Calculated properties

Compound  Space group  System  Method  Result  experiment
KEuPSe<sub>4</sub>  P2<sub>1</sub>/m  -  GGA-PBEsol  unit-cell parameter a 6.695 Å; lattice constant b 6.817 Å; length of lattice vector c 9.066 Å; lattice angle β 108.05 °  a = 6.847, b = 6.952, c = 9.044 Å (crystal structure refinement, on the paper's own axes)
EuWO4  I41/a  -  RPBE  unit-cell parameter a 5.519 Å; length of lattice vector c 12.235 Å  a = 5.411, c = 11.936 Å (scheelite type)
erbium metal  P6<sub>3</sub>/mmc  -  GGA-PBEsol  unit-cell parameter a 3.517 Å; length of lattice vector c 5.452 Å  a = 3.559 Å
wulfenite (lead(II) molybdate)  I4<sub>1</sub>/a  -  r²SCAN  unit-cell parameter a 5.455 Å; length of lattice vector c 12.067 Å  a = 5.435, c = 12.11 Å (wulfenite)
Ho-211 (BaHo<sub>2</sub>CuO<sub>5</sub>)  -  -  r²SCAN+U  unit-cell parameter a 12.109 Å; lattice constant b 5.638 Å; length of lattice vector c 7.105 Å  a = 12.182, b = 5.663, c = 7.134 Å (diffraction, on the paper's own axes)
L10 platinum manganese  -  -  RPBE  unit-cell parameter a 2.840 Å; length of lattice vector c 3.734 Å  a = 2.726, c = 3.712 Å (diffraction)
stibnite Sb2S3  Pnma  -  rVV10  unit-cell parameter a 11.500 Å; lattice constant b 3.928 Å; length of lattice vector c 11.280 Å  a = 11.32, b = 3.833, c = 11.233 Å (diffraction, on the paper's own axes)
potassium chloride  -  -  revPBE  unit-cell parameter a 6.552 Å  a = 6.28 Å (298 K, x-ray diffraction)
vacancy-ordered double perovskite Rb2TeBr6  Fm-3m  -  r²SCAN  unit-cell parameter a 10.874 Å  a = 10.774 Å (synchrotron powder X-ray diffraction)
CaC2  I4/mmm  -  vdW-DF-cx  unit-cell parameter a 3.827 Å; length of lattice vector c 6.361 Å  a = 3.89, c = 6.38 Å
alpha-TiAu  -  -  RPBE  unit-cell parameter a 3.376 Å; length of lattice vector c 6.175 Å  a = 3.33 Å (TiCu type (B11), room-temperature phase)
SrMg<sub>3</sub>SiN<sub>4</sub>  I4<sub>1</sub>/a  -  r²SCAN+rVV10  unit-cell parameter a 11.493 Å; length of lattice vector c 13.519 Å  a = 11.495, c = 13.512 Å (293 K, diffraction)
ruthenium sesquisilicide  Pbcn  -  r²SCAN-L  unit-cell parameter a 11.136 Å; lattice constant b 8.985 Å; length of lattice vector c 5.563 Å  a = 10.991, b = 8.905, c = 5.495 Å (diffraction, on the paper's own axes)
KZn4B3O9  P2/c  -  BEEF-vdW  unit-cell parameter a 7.006 Å; lattice constant b 5.059 Å; length of lattice vector c 12.787 Å; lattice angle β 93.45 °  -
dicalcium nitride  R-3m  -  LDA  unit-cell parameter a 3.507 Å; length of lattice vector c 18.766 Å  a = 3.62 Å
rocksalt samarium monotelluride  Fm-3m  4f electrons not frozen in the core  r²SCANh  unit-cell parameter a 6.605 Å  a = 6.593 Å (NaCl type, powder, 300 K, X-ray diffraction)
α-zinc phosphide  P4<sub>2</sub>/nmc  -  r²SCAN-L  unit-cell parameter a 8.062 Å; length of lattice vector c 11.348 Å  a = 8.097, c = 11.45 Å (tetragonal)
hexagonal PtPb  -  -  GGA-PBE  unit-cell parameter a 4.389 Å; length of lattice vector c 5.554 Å  a = 4.258, c = 5.467 Å (anti-NiAs type, 298 K)
C15 CePt<sub>2</sub>  -  -  r²SCAN+D3  unit-cell parameter a 7.718 Å  a = 7.71 Å (Cu2Mg type (C15))
shandite Co<sub>3</sub>Sn<sub>2</sub>S<sub>2</sub>  -  -  r²SCAN  unit-cell parameter a 5.362 Å; length of lattice vector c 13.012 Å  a = 5.371 Å (rhombohedral)
CaGeO3 perovskite  Pnma  -  GGA-PBEsol  unit-cell parameter a 5.304 Å; lattice constant b 7.454 Å; length of lattice vector c 5.260 Å  a = 5.261, b = 5.27, c = 7.447 Å (orthorhombic GdFeO3-type perovskite, single crystal, 300 K, Pbnm setting, single-crystal X-ray diffraction, on the paper's own axes)
ThOTe  P4/nmm  -  optB86b-vdW  unit-cell parameter a 4.132 Å; length of lattice vector c 7.578 Å  a = 4.12, c = 7.56 Å (PbFCl type, X-ray diffraction)
chromium aluminum carbide MAX phase  P6<sub>3</sub>/mmc  -  rev-vdW-DF2  unit-cell parameter a 2.834 Å; length of lattice vector c 12.647 Å  a = 2.859, c = 12.814 Å (hexagonal 211 MAX phase, ceramic, low-incidence XRD)
CaMn2O4  Pbcm  -  r²SCAN  unit-cell parameter a 3.163 Å; lattice constant b 9.938 Å; length of lattice vector c 9.669 Å  a = 3.155, b = 9.988, c = 9.677 Å (293 K, diffraction, on the paper's own axes)